Calculations on a two-dimensional crystal of SnGeS<sub>2</sub> (uniaxially strained in-plane by +1.5%, normal to a shortest lattice vector, remaining dimensions unchanged) with HSE06@PBE yield a conduction band minimum below the vacuum level of 3.65 eV.

With GGA-PBEsol, we obtain for Cs2SnBrI5 in I4mm an atomic volume of 41.9 Å3/atom.

Calculations on rock-salt TiN in Fm-3m ((110) in-plane biaxial strain of +2%) with MEAM (force field) yield an atomic volume of 9.8 Å3/atom. In the lab, unstrained TiN (Fm-3m) shows a volume of 9.49 Å³/atom (diffraction).

Calculations on Ta2CrSi6 in C222 with r²SCAN yield a density of states N(E) averaged over approximately E<sub>F</sub> ± 0.2 eV of 0.374 states/eV per atom.

Calculations on Ta2O5 in Pbam with r²SCAN yield a calculated bandgap of 3.56 eV. When Ta2O5 (phase not stated) is measured, the band gap is 4.0 eV.

Calculations on willemite-II Si<sub>3</sub>N<sub>4</sub> ((001) in-plane biaxial strain of -1%) with GGA-PBEsol yield a D<sub>calc</sub> of 3.493 g/cm3, a mean NN distance of 1.742 Å, a d<sub>min</sub>(N–first shell) of 1.741 Å, a distance from N to its farthest first-shell neighbor of 1.744 Å and a strain component in the direction normal to (001) of 1.104 %. Measurements on unstrained Si3N4 (phase not stated) find a density of 3.18 g/cm³ (whiskers).

Calculations on Li<sub>2</sub>TaPO<sub>6</sub> in R3 with PET-OMat-S (machine-learned potential) yield an atomic volume of 9.1 Å3/atom.

Calculations on NiVAsO<sub>6</sub> in Cc with SevenNet-l3i5 (machine-learned potential) yield a B<sub>0</sub> of 57 GPa.

Calculations on RuAsP in Pmn21 with HSE yield a calculated lowest direct band-gap energy E<sub>dir</sub> of 1.593 eV.

Calculations on RuIr<sub>2</sub> in Amm2 (fixed RuCo<sub>2</sub> cell) with LDA yield a density of states N(E) averaged over approximately E<sub>F</sub> ± 0.2 eV of 0.707 states/eV per atom.

With r²SCAN, we obtain for HfZrSiGeO8 in Cm a hole effective mass (harmonic mean over directions) of 4.616 m0.

With r2SCAN+D3(BJ), we obtain for TiMoS4 in P-6m2 (on the lattice of MoWS4) a mean NN distance of 2.394 Å and an average of the 6 shortest interatomic distances from the Ti site of 2.389 Å.

With PW91, we obtain for MgSnN<sub>2</sub> in R3m an elastic tensor component C<sub>44</sub> of 42.40 GPa.

With GGA-PBE, we obtain for FeNi3 in Pmmm a D<sub>calc</sub> of 8.676 g/cm3, a mean NN distance of 2.488 Å, a lattice parameter along the a axis of 2.496 Å, a unit cell dimension b of 3.542 Å, a lattice parameter c of 5.021 Å and an average of the 12 shortest interatomic distances from the Fe site of 2.509 Å.

With GFN1-xTB (tight binding), we obtain for In5P4As in Imm2 a G<sub>VRH</sub> of 23.35 GPa and a VRH Young's modulus of 62.50 GPa.

With Stillinger-Weber (force field), we obtain for Cd2SSe in R3m (+1.5% biaxial strain in the (0001) plane, other dimensions held) a strain energy of 5.087 meV atom⁻¹ and an average in-plane normal stress (+ tensile, − compressive) of 2.017 GPa.

Calculations on CdSnO3 in Pnma with PBE+D3(BJ) yield an atomic volume of 12.7 Å3/atom.

Calculations on Cs<sub>3</sub>RbF<sub>4</sub> in Cmmm (-0.75% [100] uniaxial strain) with GGA-PBE yield a strain energy of 0.216 meV atom⁻¹ and a uniaxial tensile stress (negative in compression) of -0.187 GPa.

With GGA-PBEsol, we obtain for CdTiCo<sub>6</sub>C<sub>2</sub> in P4/mmm a D<sub>calc</sub> of 8.499 g/cm3, a mean NN distance of 2.018 Å, a lattice parameter along the a axis of 3.737 Å, a lattice parameter c of 7.527 Å and an average of the 12 shortest interatomic distances from the Cd site of 2.716 Å.

With GGA-PBE, we obtain for CaTe<sub>2</sub> in Pa-3 a Poisson's ratio (Voigt–Reuss–Hill average) of 0.345, a longitudinal sound velocity v<sub>l</sub> (polycrystalline) of 3.077 km s⁻¹, a polycrystalline shear wave velocity of 1.495 km s⁻¹ and a Θ<sub>D</sub> (elastic) of 150.6 K.

With LDA, we obtain for Ge<sub>2</sub>As<sub>2</sub>O<sub>5</sub> in P-3m1 (fixed Ge<sub>2</sub>V<sub>2</sub>O<sub>5</sub> cell) a density of states N(E) averaged over approximately E<sub>F</sub> ± 0.2 eV of 0.751 states/eV per atom.

With LDA, we obtain for diamond cubic Si in Fd-3m a calculated bandgap of 0.48 eV. In experiments on it, the band gap is 1.14 eV (diamond, 298 K).

With GGA-PBE, we obtain for ZrHf<sub>2</sub>C<sub>2</sub>Si in P3m1 ((0001) in-plane biaxial strain of -1.2%) a density of states N(E) averaged over approximately E<sub>F</sub> ± 0.2 eV of 0.262 states/eV per atom.

Calculations on Ag<sub>3</sub>Cu<sub>3</sub>N<sub>2</sub> in P-4m2 (+1.5% uniaxial deformation along [110], cell otherwise fixed) with PET-OMat-S (machine-learned potential) yield a strain energy of 1.441 meV atom⁻¹ and a uniaxial tensile stress (negative in compression) of 1.771 GPa.